According to HSE06, the (100) surface plane of KNaCdSnS4 (I-4) (7.0 Å film) has a calculated bandgap energy of 3.11 eV.
At the HSE06 level, Ni4In2Sn5Bi (P-42m) shows a calculated bandgap energy of 0.00 eV.
At the HSE06 level, a (0001) film of CaY3 (about 11 Å thick ({0001} on the underlying hexagonal axes), with La for the outermost Ca) shows a calculated bandgap energy of 0.00 eV.
According to r²SCAN, the (100) surface plane of IrIn3 (Pnma) (11.2 Å film) has a calculated bandgap energy of 0.00 eV. In experiments on bulk IrIn3 (P42/mnm), the band gap is 0 eV (metallic, no gap).
According to HSE12s, the (001) surface plane of Rh2Ni3 (Immm) (19.2 Å film) has a calculated bandgap energy of 0.00 eV.
According to r²SCAN, Na2CdTiO4 (I-4) has a calculated bandgap energy of 3.29 eV.
At the HSE12s level, LaFe2Si (R3m) shows a calculated bandgap energy of 0.00 eV.
According to PBEsol, the (110) surface plane of MnCo2Ga3 (P4/mmm) (5.9 Å film) has a calculated bandgap energy of 0.00 eV.
At the HSE06 level, a (110) film of VPd2Cu (about 8 Å thick, with Au for the outermost Cu) shows a calculated bandgap energy of 0.00 eV.
According to optB88-vdW, the (11-20) surface of FeCoNi2 (P-3m1) (7.4 Å film) has a calculated bandgap energy of 0.00 eV.
According to MGGAC, Ag2Al6AsP3Te4 (Fmm2) has a calculated bandgap energy of 1.27 eV.
According to HSE06, AgAlSiSe4 (I-4) has a calculated bandgap energy of 2.91 eV.
At the LDA level, Au3InSbBi (P21/m) shows a calculated bandgap energy of 0.00 eV.
At the PBEsol+D4 level, the (100) surface plane of CaAl4 (I4/mmm) (6.4 Å film) shows a calculated bandgap energy of 0.00 eV.
According to HSE06, the (101) surface of Ag5Se4 (I4/m) (11.8 Å film) has a calculated bandgap energy of 0.00 eV.
At the PBEsol level, the (001) surface of BaCuAs (P213) (6.6 Å film) shows a calculated bandgap energy of 0.63 eV.